Compound; Space group; System; Functional; Remark; Result; measured
Mg2BePAs; P3m1; -; PET-OMAD-S (machine-learned potential); without LO-TO splitting; top optical phonon 392 cm-1; -
InGaSSe; P-6m2; -; DFT-LDA; -; calculated smallest direct gap 0.409 eV; -
C; Cmcm; -; DFT-LDA; -; volume 6.0 Å³/atom; C (Fd-3m): volume 5.67 Å³/atom (diffraction)
Zn5S3Se2; I-4m2; -; r²SCAN; -; volume 20.8 Å³/atom; -
Mn3SnN; R-3m; -; PW91; -; net moment 0.00 μB/atom; Mn3SnN (perovskite, Pm-3m): saturation moment per atom 0.396 μB (ferromagnetic, per Mn atom)
CdZnSe2; P3m1; -; r²SCAN; -; volume 25.8 Å³/atom; -
AsScSeTe2; R3m; -; r2SCAN0; -; calculated band gap 0.92 eV; -
ScNbO4; P-4m2; at 6 GPa; GW (G0W0 from PBE); doubtful: the step to a band edge, which was taken from another method's bands, may not hold here; calculated band gap 2.99 eV; ScNbO4 (P2/c): optical gap 4.8 eV (from a fit with excitons, not a Tauc plot, at room temperature, by diffuse reflectance, on a powder)
Sn2Ge2S7Se; P3m1; at a pressure of 8 GPa; DFT-LDA; -; calculated band gap 0.00 eV; -
Cd2SSe; P3m1; P3m1 ordering, 33% unlike pairs; MACE-MPA-0 (machine-learned potential); -; volume 28.2 Å³/atom; -
GeSb2Te4; I-4m2; -; GGA-PBEsol; -; lowest optical phonon at the zone centre (negative if imaginary) -90.95 cm⁻¹; -
Ag8Cu7Al; P3m1; +1.5% axial strain in the [11-20] direction; GGA-PBE; -; volume 15.3 Å³/atom; -
Hg2SSe; P3m1; -; DFT-LDA; doubtful; "shear modulus (Hill average) 8.84 GPa; Young's modulus (Hill average) 25.35 GPa; elastic constant C11 75.87 GPa; elastic constant C33 88.82 GPa; elastic constant C44 9.17 GPa; Poisson's ratio (Hill average) 0.434"; -
CuAl; Pm-3m; -; r2SCAN+rVV10; -; "density of states within about 0.2 eV of the Fermi level 0.294 states/eV per atom; mean Fermi velocity 9.106 10⁵ m/s"; -
Sr2CdMoS6; I4/m; -; GGA-PBEsol; -; net moment 0.06 μB/atom; -
SiSe2; P3121; +0.5% biaxial strain in the (0001) plane; PBE0; -; calculated smallest direct gap 3.256 eV; -